We ran hybrid DFT (HSE06) on Ga5PAs4 (I-4m2) (-0.8% biaxial strain in the (001) plane) and found that its calculated smallest direct gap is 1.594 eV, its energy relative to the unstrained cell is 1.180 meV/atom and its mean in-plane stress, positive in tension is -1.068 GPa. Experimentally, unstrained Ga5PAs4 (alloy, F-43m) has a band gap of 1.62 eV (300 K). When Zr₂AuGa (Cmmm, #65) is calculated with DFT (r2SCAN), the volume is 19.1 Å³ per atom.